Calculations on MoReS4 (space group C2/m, #12) (uniaxial strain ε = -1% along [001]) with r²SCAN+D3(BJ) yield a volume of 17.6 Å³ per atom.
With PBEsol, we obtain for LuGaO3 (space group P6_3/mmc, #194) ((0001) plane strained biaxially by +1%, remaining dimensions unchanged) (remark: without LO-TO splitting) a highest zone-center phonon frequency of 688 cm⁻¹.
Calculations on Ga4P2AsSb (space group Amm2) with r2SCAN yield a computed smallest direct gap of 0.454 eV.
With LDA, we obtain for Ti3C2Al (space group P63/mmc) a density of states within about 0.4 eV of the Fermi level of 0.314 states/eV per atom.
When unstrained HfO2 (P21/c) is measured, the volume is 11.53 Å³/atom (diffraction). Calculations on HfO2 (space group P42/nmc) (+1.6% uniaxial strain along [100]) with vdW-DF2 yield a volume of 12.1 Å³ per atom.
Calculations on CdSnHg2Se4 (space group Pmmm, #47) ((001)-plane biaxial strain: -3%) with vdW-DF-cx (remark: doubtful: the k-mesh, or the interpolation on it, may be too coarse) yield a density of states within about 0.2 eV of the Fermi level of 0.188 states/eV per atom.
Calculations on VMoTe4 (space group P-6m2, #187) (constrained to the WMoTe4 lattice) with PBE yield a largest spin moment on one atom of 1.306 μB.
Calculations on Mg2GeSiN4 (space group P2_1, #4) ((010)-plane biaxial strain: -1%) with PBEsol yield a longest distance from Si to its first shell of neighbours of 1.760 Å and a strain normal to the (010) plane of 0.636 %.
With PET-OMAD-S (machine-learned potential), we obtain for TlGaTe2 (space group R-3m, #166) a formation energy of -0.22 eV per atom.
Calculations on Ag2NiSn (space group P4/nmm) with PET-OMAD-S (machine-learned potential) yield a volume of 16.1 Å³ per atom.
With PBE+D3(BJ), we obtain for Ba2PCl (space group R-3m, #166) (uniaxial strain ε = +1.6% along [11-20]) (remark: doubtful) a mean electronic relative permittivity of 5.674 and a long-wavelength refractive index (mean over directions) of 2.382.
With PBE+rVV10L, we obtain for HfSnSe4 (space group P4/mmm, #123) (constrained to the HfVSe4 lattice) a density of states within about 0.2 eV of the Fermi level of 0.446 states/eV per atom.